Task: estimate the DFT-r2SCAN result for VNbSrO6 (#143).
Answer: static k value 20.9

Q: What does DFT-r2SCAN give for MgZn2MoN4 (I-42m)?
A: The static k value is 13.0.

Q: What does r2SCAN and r2SCAN+rVV10 give for BaAg2GeSe2S2 (C2)?
A: The static k value is 11.7.

Q: What does r2SCAN and r2SCAN+rVV10 give for AlYBa2S5 (#36)?
A: The static k value is 11.3.

Task: estimate the r2SCAN and HSE06 result for Ba2CuF6 (Cmce).
Answer: static k value 10.9

Task: estimate the DFT-r2SCAN result for scandium(III) selenide (#148).
Answer: static k value 20.5

Q: What does r2SCAN and r2SCAN+rVV10 give for wurtzite cadmium(II) sulfide (#186)?
A: The static k value is 8.7.
When it is measured, the static permittivity is 9.02 (300 K, for shear acoustic mode).

Q: What does r2SCAN+U and HSE06 give for alpha-manganese molybdate (#12)?
A: The static k value is 8.5.
In the lab, MnMoO4 (C2/m) shows a static permittivity of 9.32 (polycrystal, 97% dense, microwave dielectric measurement).

Task: estimate the r2SCAN and r2SCAN+rVV10 result for La2BaS4 (#122).
Answer: static k value 19.8

Task: estimate the DFT-r2SCAN result for calcium silicon nitride (#122).
Answer: static k value 14.4

Task: estimate the DFT-r2SCAN result for PtPdSr2O6 (#148).
Answer: static k value 51.3

Task: estimate the DFT-r2SCAN result for BiAgSr3O6 (#167).
Answer: static k value 15.3

Q: What does r2SCAN and r2SCAN+rVV10 give for SnY2Te4 (#12)?
A: The static k value is 30.2.

Q: What does DFT-r2SCAN give for Zn2GeSiN4 (#4)?
A: The static k value is 9.7.

Task: estimate the DFT-r2SCAN result for Li3VO4·6H2O (#146).
Answer: static k value 5.9

Task: estimate the r2SCAN and r2SCAN+rVV10 result for Bi2ZnCa2 (#36).
Answer: static k value 23.3